DFT results

Ga₅PAs₄ (space group R3m), (112̄0)-oriented surface, t_film = 7.9 Å by LAK -> computed smallest direct gap 1.989 eV [experimental value: bulk Ga5PAs4 (alloy, F-43m): band gap 1.62 eV (300 K)]
alpha-arsenic triselenide by PBE+D3 -> computed smallest direct gap 1.515 eV [experimental value: As2Se3 (phase not stated): smallest direct gap 2.0 eV (single crystal, 300 K, optical absorption)]
alumina (space group R3m), (112̄0)-oriented surface, t_film = 7.5 Å by GGA-PBEsol -> computed smallest direct gap 3.345 eV [experimental value: bulk Al2O3 (α, R-3c): band gap 8.8 eV (300 K)]
BiSbS₂I₂ (space group Pmn2₁), ultrathin sheet, layer count 2 by HSE -> computed smallest direct gap 2.272 eV